Computed values

TaNbO5 (space group Cm, monoclinic) was studied in PET-OMat-S (machine-learned potential), where its volume per atom equals 14.4 Å^3/atom. The (100) surface of GeSi2 (space group C2/m) (11.7 Å film, hydrogen-capped) was studied in GGA-PBEsol, where its CBM depth below vacuum equals 3.67 eV. Within GGA-PBE, a (10-10)-oriented surface of iron palladium (space group R-3m, rhombohedral) (film 3.9 angstroms in thickness) is found to have a work function φ of 4.54 eV. Within SevenNet-0 (machine-learned potential), a (001)-oriented surface of perovskite barium zirconium sulfide (space group Pnma, orthorhombic) (film 10.4 angstroms in thickness) is found to have a surface energy γ of 0.43 J m-2. A neutral N-site vacancy (V_N) (next to 2 Hf, 2 Ti and 2 Zr) in Hf2ZrTi2N5 (space group C2/m, monoclinic) (30-atom simulation cell, with respect to the elemental phases) was studied in PET-MAD-S 1.6 (machine-learned potential), where its formation enthalpy equals 3.06 eV. As measured, PbTe (Fm-3m) has a shear modulus of 21.1 GPa (300 K, ultrasonic pulse-echo), a Young's modulus of 56 GPa (cubic, polycrystal, 293 K, isotropic average from single-crystal data), a C11 of 105.3 GPa (rock salt, 300 K), a C12 of 7.64 GPa (single crystal, 303.2 K), a C44 of 13.43 GPa (rock salt, 300 K) and a Poisson's ratio of 0.26. Within rev-vdW-DF2, rocksalt lead telluride (space group Fm-3m, cubic) is found to have a shear modulus (VRH average) of 25.19 GPa, a Hill-averaged Young's modulus of 62.87 GPa, a C11 of 116.3 GPa, a C12 of 4.25 GPa, a C44 of 13.77 GPa and a VRH Poisson's ratio of 0.248. A neutral H interstitial defect (H_i) in Hf2Ta3C5 (space group C2/m, monoclinic) (30-atom simulation cell, with respect to the elemental phases) was studied in r²SCAN, where its formation enthalpy equals 1.30 eV. A Mo dopant on a W site (Mo_W) in Li2ZrWO6 (space group R3, rhombohedral) (1 out of 4) was studied in GGA-PBE (remark: doubtful: it includes the strain energy of another functional's geometry), where its substitutional energy equals 0.77 eV. A (11-20)-oriented surface of CuPt-ordered GaAlAs2 (film 18.0 angstroms in thickness) was studied in r²SCAN, where its ionization energy equals 5.38 eV. orthorhombic nickel germanide was studied in rSCAN, where its calculated E_gap equals 0.00 eV. Measurements on AlAs (zincblende, F-43m) find a smallest direct gap of 2.95 eV (300 K). SC16 aluminum arsenide was studied in HSE06@PBE, where its calculated direct gap Eg,dir equals 0.994 eV. Within rev-vdW-DF2, CuAu-ordered InGaSb2 (space group P-4m2) is found to have a Γ-point frequency of the computational cell's topmost phonon branch of 174.3 cm⁻¹ and an alloy formation enthalpy from the F-43m parent compounds InSb and GaSb of 14.61 meV per atom. VNbO4 (space group I41md) was studied in GGA-PBEsol, where its magnetization M equals 0.33 μB/atom. Within LDA, Pt substituting for Pd in PdAs2 (space group C2/c) (1 in 18) is found to have a lattice parameter a of 6.922 angstrom, a unit-cell parameter b of 6.160 angstrom, a cell length c of 6.147 angstrom, a mean dopant-site bond length (CN = 4) of 2.409 angstrom and a lattice volume change on a per-atom basis of 0.093 %. Within GGA-PBEsol, a N dopant on an O site (N_O) (4-fold site) in monoclinic hafnium oxide (space group P2_1/c, monoclinic) (x_N = 6.25%) is found to have a lattice parameter a of 5.045 angstrom, a unit-cell parameter b of 5.194 angstrom, a cell length c of 5.279 angstrom, a mean dopant-site bond length (CN = 4) of 2.194 angstrom and a lattice volume change on a per-atom basis of 0.614 %. Within GGA-PBE, Ca2Ir2SO5 (space group Cm, monoclinic) is found to have a mean density of states in a window of roughly ±0.4 eV centred on EF of 0.459 states/eV per atom, a spin polarisation of the electronic states near the Fermi level of -21.08 %, a maximum atom-resolved spin moment of 0.532 μ_B and an alloy formation enthalpy from the Cmcm parent compounds CaIrO3 and CaIrS3 of 89.78 meV per atom. Within HSE06@PBE, a (101)-oriented surface of bismuth oxyselenide (space group I4/mmm, tetragonal) (film 3.7 angstroms in thickness) is found to have a CBM depth below vacuum of 3.17 eV. A (10-11)-oriented surface of epsilon-indium sulfide (film 8.2 angstroms in thickness) was studied in GGA-PBE, where its ionization energy equals 6.72 eV. A nanosheet of Bi2Sb2Te5Se was studied in PET-OMAD-S (machine-learned potential), where its ΔHf equals -0.17 eV per atom. Within RPBE, a (11-20)-oriented surface of CdHgSeTe (space group R3m, rhombohedral) (film 6.7 angstroms in thickness) (remark: doubtful: it includes the strain energy of another functional's geometry) is found to have a surface energy γ of 0.13 J m-2. Within GGA-PBE, a nanosheet of HfSn2Te4SSe (remark: doubtful) is found to have a work function φ of 5.04 eV. Within GGA-PBE, a neutral Zr-site vacancy (V_Zr) in AlB2-type zirconium diboride (space group P6/mmm, hexagonal) (boron-rich, 24 atoms/cell) is found to have a formation enthalpy of 2.73 eV. As measured, Cu2SnS3 (Cc) has an ionisation energy of 5.18 eV (powder, photoemission yield spectroscopy). Within GGA-PBE, a (010)-oriented surface of monoclinic dicopper tin trisulfide (film 5.8 angstroms in thickness) is found to have an ionization energy of 4.94 eV. A film with its surfaces parallel to the (001) planes of CuAuSn (thickness ~13 Å, In replacing the outermost Sn atoms) was studied in GGA-PBEsol, where its work function φ equals 4.37 eV.